Simulation summary

GGA-PBEsol run on NiAs-type TeZr(11-20) slab, film 5.6 angstroms in thickness finished: workfunction = 3.81 eV
LAK run on trigonal AlInPSb (space group P3m1), neutral antisite P on the Al sublattice (P(Al)), cell size N_atoms = 36 (remark: doubtful) finished: total spin moment per cell = 0.248 Bohr magnetons, maximum atom-resolved spin moment = 0.021 Bohr magnetons
r²SCAN run on BFe, film, in (010) orientation,, ~7 Å thick finished: calculated energy gap = 0.00 eV
r²SCAN run on hexagonal CaGeHgSe3 (space group P-6), In dopant on a Ge site (In(Ge)), 1 in every 6 substituted finished: substitutional energy = -0.64 eV
r²SCAN run on Hf2Au (space group I4/mmm), neutral Hf vacancy, under -0.75% of biaxial strain in the (001) plane, 27-atom cell finished: electronic density of states near the Fermi level (within about 0.4 eV) = 0.594 states/eV per atom
rev-vdW-DF2 run on Ga2SeS (space group C2/m), sheet, 2 layers finished: conduction band minimum below the vacuum level = 4.27 eV
GGA-PBEsol run on InB2PAs2 (space group P3m1), Zn substituting for B (next to 4 As), 1 in 8 finished: electronic density of states near the Fermi level (within about 0.4 eV) = 0.125 states/eV per atom
rev-vdW-DF2 run on HfPtGe2 (space group Pmn21), (100) surface, 3.9 Å film finished: conduction band minimum below the vacuum level = 4.31 eV
r²SCAN run on vacancy-ordered double perovskite Cs2I6Sn, neutral interstitial Ne (Ne(i)), relative to the pure elements, supercell of 36 atoms finished: energy of formation = 0.32 eV
SevenNet-l3i5 (machine-learned potential) run on anatase TiO2 (space group I41/amd) finished: cell volume per atom = 11.7 Å³ per atom [measured: volume = 11.36 Å³/atom (diffraction)]
GGA-PBEsol run on rhombohedral PbSSeSn (space group R3m) finished: incompressibility = 58 GPa
PW91 run on fcc Co(001) slab, film 5.2 angstroms in thickness finished: workfunction = 4.38 eV [measured: Co (fcc, Fm-3m): work function = 5 eV]